We ran r2SCAN on Hf2TaC3 (Pnma) and found that its calculated band gap is 0.00 eV.
In experiments on MnO2 (I4/m), the band gap is 1.3 eV (α). When MnO2 (I4/m) is calculated with HSE06, the calculated band gap is 3.06 eV.
When Lu2Ni2In (Cmmm) is calculated with r2SCAN, the calculated band gap is 0.00 eV.
When MgCd2Se3 (Imm2) is calculated with G0W0 with spin-orbit coupling, the calculated band gap is 2.44 eV.
In experiments on Ca3WO6 (P21/c), the band gap is 3.6 eV (powder, diffuse reflectance). We ran HSE06 on Ca3WO6 (P21/c) and found that its calculated band gap is 4.76 eV.
As measured, CaZnOS (P63mc) has a band gap of 3.7 eV (experimental value quoted from Sambrook et al. 2007). We ran HSE06 on CaZnOS (P63mc) and found that its calculated band gap is 3.96 eV.
We ran r2SCAN on TcRhAl2 (Fm-3m) and found that its calculated band gap is 0.00 eV.
We ran HSE06 on Na6Hf2O7 (P-1) and found that its calculated band gap is 4.54 eV.
In the lab, Cd0.8Zn0.2Te (alloy, F-43m) shows a band gap of 1.57 eV (300 K, optical transmission cut-on). We ran r2SCAN on ordered Cd0.8Zn0.2Te (R3m) and found that its calculated band gap is 1.14 eV.
When CdAlSbTe (R3m) is calculated with an optimally tuned hybrid with spin-orbit coupling, the calculated band gap is 1.69 eV.
When Ca3Ga2P4 (C2/c) is calculated with DD-RSH-CAM with spin-orbit coupling, the calculated band gap is 1.80 eV.
Experiment gives Er3GaS6 (Cmc21) a band gap of 3.08 eV (powder, optical absorption edge). When Er3GaS6 (Pnnm) is calculated with r2SCAN (remark: 4f levels left out), the calculated band gap is 1.26 eV.
In experiments on SrCu2GeS4 (trigonal), the band gap is 2.8 eV. We ran r²SCAN+rVV10 on SrCu2GeS4 (I-42m) and found that its calculated band gap is 0.99 eV.
When AcTe2S (Cmcm) is calculated with HSE06, the calculated band gap is 0.00 eV.
We ran G0W0 with spin-orbit coupling on CaMg3GeN4 (Cm) and found that its calculated band gap is 2.74 eV.
When HoTiGe (P4/nmm) (non-spin-polarized) is calculated with r2SCAN (remark: 4f levels left out), the calculated band gap is 0.00 eV.